At the PBEsol level, Zr2GeSn [P3m1] (remark: doubtful: it includes the strain energy of another functional's geometry) shows a ΔEf of -0.05 eV per atom.

According to HSE06, a sheet of molybdenum(IV) selenide has a calculated energy gap of 2.06 eV.

At the MACE-MPA-0 (machine-learned potential) level, BeGeSb2 [R3m] shows a ΔEf of 0.10 eV per atom.

As measured, Co3TeO6 (C2/c) has a volume of 11.28 Å³/atom (292 K, diffraction). According to r2SCAN, Co3TeO6 [R3] (remark: not the ground state) has an atomic volume of 10.7 A^3/atom.

At the PBE level, cubic Laves phase HfV2 shows an average DOS within approximately ±0.2 eV of the Fermi level of 2.128 states/eV per atom.

At the MACE-MPA-0 (machine-learned potential) level, TiSnO [P3m1] (remark: doubtful: it relaxed to a cell whose proportions differ from the given one's by over 8%) shows an atomic volume of 21.2 A^3/atom.

At the r2SCAN+rVV10 level, WMo2ReSe8 [Pmm2] (+2% (010) biaxial strain) shows a calculated energy gap of 0.00 eV.

According to PBEsol, a sheet of BiSbSeTe2 has a lowest zone-center optical phonon frequency (negative if imaginary) of 44.38 1/cm.

At the PET-MAD-S 1.6+D3(BJ) (machine-learned potential) level, GaAlAsSb [R3m] shows a lowest zone-center optical phonon frequency (negative if imaginary) of 58.11 1/cm.

According to PBEsol, RbLi4La [P6/mmm] has an atomic volume of 34.9 A^3/atom.

According to AM05, a sheet of In2SeS (remark: doubtful) has a conduction band minimum below the vacuum level of 4.22 eV.

At the SevenNet-l3i5 (machine-learned potential) level, CoAu2AgSn4 [P2/m] shows a ΔEf of -0.10 eV per atom.

According to PBE+D3(BJ), a sheet of CdMgCl4 has a conduction band minimum below the vacuum level of 3.71 eV.

At the PBE level, WSiC2 [P3m1] (-2.4% (10-10) biaxial strain) shows a lattice parameter c of 10.88 Å, a mass density of 8.611 g/cm^3, a mean nearest-neighbour distance of 1.920 Å, a minimum distance from W to its nearest neighbors of 1.980 Å, a distance from tungsten to the furthest atom in its first coordination sphere of 2.088 Å and an out-of-plane strain normal to (10-10) of 1.947 %.

At the WC level, Al7P3As2Sb2 [R3m] (-1.5% (0001) biaxial strain) (remark: doubtful: the gap is so narrow that the bands may be crossed or inverted) shows a calculated energy gap of 0.10 eV.

At the PBE level, Zn3Ga2O6 [R3m] (sheared by +4.5% between the [11-20] and [1-100] axes) shows a mean nearest-neighbour distance of 1.975 Å, a minimum distance from Zn to its nearest neighbors of 1.991 Å and a distance from zinc to the furthest atom in its first coordination sphere of 2.000 Å.

At the MACE-MPA-0 (machine-learned potential) level, Mg2ZrGeO6 [R3] shows a Voigt–Reuss–Hill shear modulus of 75.81 GPa, a Hill-averaged Young's modulus of 191.9 GPa, an elastic tensor component C11 of 284.0 GPa, an elastic tensor component C12 of 119.0 GPa, an elastic tensor component C13 of 67.31 GPa and an elastic tensor component C33 of 193.6 GPa.

At the PBE level, CoPtPdZn [Pmm2] shows a unit-cell parameter a of 2.785 Å, a length of lattice vector b of 3.618 Å, a lattice parameter c of 5.572 Å, a mass density of 12.59 g/cm^3, a mean nearest-neighbour distance of 2.648 Å and a minimum distance from Pd to its nearest neighbors of 2.669 Å.

At the rev-vdW-DF2 level, SnMoSe4 [P-6m2] (+0.75% (0001) biaxial strain) shows an atomic volume of 23.2 A^3/atom.

At the AM05 level, MgZnGeO4 [Imma] (+2% uniaxial strain along [100]) shows a calculated energy gap of 1.88 eV.

At the MACE-MPA-0 (machine-learned potential) level, SnGeSe2 [Cm] (remark: doubtful) shows an atomic volume of 25.0 A^3/atom.

According to RPBE, NaTi2CAs [P4mm] (uniaxial [100] strain of -2.4%) (remark: doubtful) has an average DOS within approximately ±0.2 eV of the Fermi level of 0.474 states/eV per atom.

When unstrained CoCr2O4 (Fd-3m) is measured, the volume is 10.34 Å³/atom (diffraction). At the rigid-ion Morse (force field) level, spinel CoCr2O4 [Fd-3m] (-0.8% biaxial strain in the (001) plane) shows an atomic volume of 10.5 A^3/atom.

According to PBE+D4, Cs2NaAgF6 [Fm-3m] has a ΔEf of -2.12 eV per atom.